Simulation summary

- Sn2SeTe, isolated sheet: HSE12s (remark: doubtful) electron effective mass m* 0.16 m_e
- Ta2CrCo (P4/mmm, tetragonal): PET-OMat-S (machine-learned potential) min. optical phonon freq. at Γ (imag. as negative) 88.31 1/cm
- AuCuZn2 (Pmmn, orthorhombic), -0.8% biaxial strain parallel to (001): DFT (r2SCAN) volume 14.0 Å³/atom [lab value: unstrained AuCuZn2 (Fm-3m): volume = 14.38 Å³/atom (diffraction)]
- PbAs2O2F8 (P-1): mTASK calculated lowest direct band-gap energy E_dir 5.016 eV
- WMoSi3C5 (R3m, rhombohedral), -4.5% biaxial strain parallel to (0001): MACE-MPA-0 (machine-learned potential) strain-induced change in total energy 55.38 meV atom⁻¹, ⟨σ∥⟩ (tension positive) -19.28 GPa
- W2CrSe4Te2 (P3m1, trigonal): DFT (LDA) (remark: doubtful: it includes the strain energy of another functional's geometry) ΔEf -0.33 eV atom⁻¹
- Cu2FeAl (Fm-3m): DFT (r2SCAN) (remark: not the ground state) calculated band gap 0.00 eV
- MgHgGe2P4 (I-4, tetragonal), -1.2% [001] uniaxial strain: hybrid DFT (HSE06) average lateral strain 0.418 %